* HfZr2CN2 in Immm, no. 71: r²SCAN formation energy -1.69 eV/atom
* hafnium dichloride in P6_3/mmc, no. 194: HSE06+D3 volume 19.9 Å³/atom
* germanium telluride in P6_3mc, no. 186: DD-RSH-CAM with spin-orbit coupling calculated band gap 1.22 eV [experiment: GeTe (amorphous): optical gap = 0.7 eV (298 K, Tauc extrapolation, optical absorption)]
* InVO2F4 in P-1, no. 2: r²SCAN+rVV10 calculated band gap 3.05 eV
* iridium monoboride in Pnma, no. 62: r²SCAN density 15.39 g/cm³, energy above competing phases 8 meV/atom, cohesive energy 6.88 eV/atom, states at Fermi level 0.25 per eV per atom
* Y3NTe3 in P21/c, (11-1) surface: r²SCAN+rVV10 surface energy 0.74 J/m2
* Zn12ScHfTi4O7N11 in Pc: r²SCAN magnetic moment 0.00 μB/atom
* Sr7Bi2S10 in C2, no. 5: r²SCAN+rVV10 formation energy -1.88 eV/atom
* MgPtZn2 in I4/mmm, no. 139: r²SCAN shear modulus 51 GPa, Young's modulus 134 GPa
* Li4Ca4Si2S5 in P-3m1, neutral S vacancy, S-rich: r²SCAN formation energy 5.23 eV
* Mg6AlO8 in Fm-3m, no. 225: r²SCAN elongation of the equilibrium shape 1, flatness of the equilibrium shape 1, mean surface energy of the equilibrium shape 1.05 J/m², formation energy of a 5 nm particle -2.734 eV per atom
* Rb3Rh3Sn4O14 in P1: r²SCAN density 5.26 g/cm³, cohesive energy 4.57 eV/atom
* Cu2S in I4132: HSE calculated least direct gap 0.90 eV [experiment: Cu2S (monoclinic low chalcocite, P21/c): smallest direct gap = 1.28 eV (nanostructure, film, UV-visible reflectance)]
* Pt2Ga3 in P-3m1, no. 164: r²SCAN shear modulus 46 GPa, Young's modulus 124 GPa
* Ni3GaSi5 in P3m1: r²SCAN volume 13.2 Å³/atom
* Cd2ZnBeTe4 in Pc, no. 7, (010) surface plane: GGA-PBEsol ionization potential 5.24 eV
* soda niter (sodium nitrate): derived from HSE06, and from the study of self-trapping (r²SCAN+rVV10, with the carrier's self-interaction removed), with any spin-orbit correction calculated band gap, with any spin-orbit shift, less the depth of the self-trapped hole's level 3.12 eV
* TiNiPt2 in P4/mmm: r²SCAN bulk modulus 243 GPa
* La2Cu6Ti7TaO24 in R-3, no. 148: r²SCAN volume 10.5 Å³/atom
* Ta4MnSi2P in I4/mcm, no. 140: r²SCAN calculated band gap 0.00 eV
* Mo4N3 in Imm2: r²SCAN+rVV10 magnetic moment 0.00 μB/atom
* CaHg3O2 in C2/m, no. 12: r²SCAN mean surface energy of the equilibrium shape 0.39 J/m², share of the equilibrium shape on its main form of face 75 %, flatness of the equilibrium shape 1.08, formation energy of a 5 nm particle -1.142 eV per atom
* Mg3GaN in Pm-3m: r²SCAN+rVV10 bulk modulus 82 GPa
* CaZr3C2N2 in R-3m: r²SCAN magnetic moment 0.00 μB/atom
* Pd7PtIn2Al2 in Pm, no. 6, (210) surface plane: RPBE (remark: on the Pd2PtInAl side of (210), C next to Pt, O to Al and Pd) barrier to splitting gaseous CO2 in RPBE 0.50 eV, transition-state energy for splitting CO2 in RPBE 0.50 eV
* Sc3Ti2NiSb3 in P6_3/mcm, no. 193, no spin: r²SCAN+rVV10 density 6.31 g/cm³, cohesive energy 4.73 eV/atom, states at Fermi level 0.676 per eV per atom
* Hf2N2Te in P-3m1, no. 164: r²SCAN+rVV10 magnetic moment 0.00 μB/atom
* TmTe2 in Pnnm, no. 58: r²SCAN (remark: 4f moments left out) magnetic moment 0.00 μB/atom
* NaDyO2 in R-3m, no. 166, (10-14) surface plane, against: CdTe: r²SCAN+rVV10 (remark: about 2.2 eV less on a face of like energy; 4f levels left out) semilocal ionisation energy 5.04 eV, semilocal electron affinity 0.03 eV
* GaGeSi4Se in P-3m1, no. 164: HSE calculated least direct gap 1.64 eV
* BiCuCl4 in I4_1/a, no. 88: r²SCAN volume 23.3 Å³/atom
* ThSiO4 in I41/a: r²SCAN magnetic moment 0.00 μB/atom